Calculated properties

crystal & space group & system & method & remark & result & expt. \\
\hline
CsZn2I5 & C2 & - & PET-OMat-S (machine-learned potential) & - & lowest optical phonon at the zone centre (negative if imaginary) 18.43 cm⁻¹ & - \\
Ag$_2$InGaSe$_4$ & I$\bar{4}$ & - & GW (G0W0 from r²SCAN) & - & theoretical band gap 2.35 eV & AgGa0.5In0.5Se2 (alloy, I-42d): band gap = 1.4 eV (optical transmission edge) \\
PbMg$_2$Cl$_6$ & P$\bar{3}$1m & - & PBEsol & doubtful & hole mass (harmonic mean over directions) 1.279 m_e & - \\
Mg$_2$Cd$_2$S$_3$Se & R3m & - & r²SCAN & - & density 3.744 g/cm³; mean distance to the nearest neighbour 2.493 Å; lattice constant a 4.130 Å; lattice constant c 40.40 Å; mean distance from the Cd site to its 4 nearest neighbours 2.556 Å & - \\
Pb4MgS2Se3 & R-3m & - & HSE06 & - & energy of formation -0.73 eV per atom & - \\
C$_{16}$H$_8$F$_2$N$_2$Se$_2$ & P2$_1$/c & - & SevenNet-l3i5 (machine-learned potential) & doubtful: it includes the strain energy of another functional's geometry & energy of formation -0.11 eV per atom & - \\
Ce$_2$CoNiN & P4/mmm & - & PBEsol & without LO-TO splitting & top optical phonon 834 cm⁻¹ & - \\
V5Se2 & I4/mmm & - & rVV10 & - & lowest optical phonon at the zone centre (negative if imaginary) 28.93 cm⁻¹ & - \\
SnClI & Pnma & - & rev-vdW-DF2 & - & mean electron mass 0.45 electron masses & - \\
Rb2SrCdSb2 & P-4m2 & - & r²SCAN+D4+SOC & - & mean electron mass 0.13 electron masses & - \\
In$_2$Ga$_3$Al$_3$N$_8$ & P3m1 & - & PET-OMat-S (machine-learned potential) & - & lowest optical phonon at the zone centre (negative if imaginary) 49.75 cm⁻¹ & - \\
Ni7Si & P-6m2 & - & LDA & - & bulk modulus 257 GPa & - \\
Ti$_2$Cr & I4/mmm & - & r²SCAN & - & density of states within about 0.2 eV of the Fermi level 1.573 states/eV per atom; mean Fermi velocity 2.550 10⁵ m/s & - \\
Zr$_4$NbC$_4$ & I4/m & - & PBEsol+SOC & - & density of states within about 0.2 eV of the Fermi level 0.471 states/eV per atom & - \\
Sr$_3$ZnBi$_2$O$_9$ & P$\bar{3}$m1 & - & SevenNet-0 (machine-learned potential) & - & volume 14.8 Å³ per atom & - \\
ZrTi$_4$Ir & C2/m & biaxially strained by +2.25% in the (001) plane & PBEsol & - & density of states within about 0.2 eV of the Fermi level 1.217 states/eV per atom; energy relative to the unstrained cell 10.94 meV/atom; mean in-plane stress, positive in tension 5.001 GPa & - \\
Pb$_2$Zn$_3$S$_5$ & R3m & - & GW (G0W0 from r²SCAN) & - & theoretical band gap 1.39 eV & - \\
BaCa2CuSi2O8 & P-3m1 & - & revTPSS & - & density of states within about 0.4 eV of the Fermi level 0.178 states/eV per atom; spin polarisation near the Fermi level -99.76 %; largest spin moment on one atom 0.715 μB & - \\
Sc$_4$SeS$_2$ & R$\bar{3}$m & - & r²SCAN & - & volume 19.9 Å³ per atom & - \\
SnP$_2$ & Pa$\bar{3}$ & - & rSCAN & - & volume 21.1 Å³ per atom & - \\
Ti6IrPd & Pm-3 & - & PBEsol & - & volume 15.4 Å³ per atom & - \\
Mo2SnSi & R3m & - & PBEsol & - & theoretical band gap 0.00 eV & - \\
LiFeBr$_2$I$_2$ & C2 & - & r²SCAN & - & largest spin moment on one atom 3.801 μB & - \\
LiCaLuF$_6$ & P3 & - & PBEsol & doubtful: the differences between the cells may be largely numerical noise or rounding & mean electron mass 0.55 electron masses & - \\